compound	symmetry	case	method	remark	result	experimental value
orthorhombic Mo3VS8	Pmm2	-	r2SCAN+D3(BJ)	-	DOS within ~0.4 eV of EF 0.226 states/eV per atom	-
trigonal NbSn2S4Se2	P3m1	neutral Sn self-interstitial (Sn_i), 36 atoms per supercell, pure elements as reference	optB86b-vdW	doubtful: it includes the strain energy of another functional's geometry	energy of formation 1.07 eV	-
Si5C3Ge2	Cm	neutral Ge-on-Si antisite (site 1 of 5), 30-atom cell, from the pure elements	DFT-PBE	-	energy of formation 0.71 eV	-
α-sodium aluminate	R-3m	-	DFT-PBEsol	-	a-axis lattice constant 2.873 Å; lattice parameter c 15.90 Å	a = 2.868, c = 15.88 Å (α-NaFeO2 type, high-pressure form, synthesised at 110 kbar and 900 C)
Ga2Al3P2As3	Imm2	(100) surface, 8.0 Å film	PBE+D3(BJ)	-	calculated electronic band gap 1.23 eV	-
Ni12Ge2AlSi	I4/mmm	-	DFT (LDA)	-	maximum site-projected spin moment 0.000 μ_B	-
orthorhombic ordered Zr0.25Ti0.75Si2	Amm2	neutral Si vacancy (VSi) (next to 6 Si, 4 Ti and 2 Zr), 36 atoms per supercell, pure elements as reference	PET-OMAD-S (machine-learned potential)	-	energy of formation 1.27 eV	-
iron	-	slab model of the (001) surface, approx. thickness 9 Å, Co instead of the outermost Fe	DFT-PBE	-	DOS within ~0.2 eV of EF 1.297 states/eV per atom; degree of spin polarisation around EF -63.17 %; maximum site-projected spin moment 2.522 μ_B	-
tungsten disulfide	-	substitutional Sb impurity at the S site (SbS) in a sheet, -2% in-plane biaxial strain, 1 in 24 substituted	RPBE	-	calculated maximum gap around the Fermi energy 1.561 eV; calculated E_LUMO − E_HOMO 0.000 eV	-
monoclinic ordered Mg0.25Cd0.75S0.5Se0.5(010)	Cm	film 6.3 angstroms in thickness	PBEsol+D3	-	ionization potential 5.92 eV	-
M-YTaO4	C2/c	Ti substituting for Y, 12.5% Ti	DFT-PBE	-	calculated maximum gap around the Fermi energy 2.824 eV; calculated E_LUMO − E_HOMO 0.334 eV	undoped YTaO4 (C2/c): band gap = 5.0 eV (transmittance)
magnesium oxide	-	slab model of the (110) surface, approx. thickness 8 Å, Cu instead of the outermost Mg	DFT (LDA)	-	average nearest-neighbor distance ⟨dNN⟩ 1.866 Å; vertical distance between the top and bottom atoms 6.217 Å; shortest interatomic distance between a substituted site and the remainder of the film 1.772 Å	-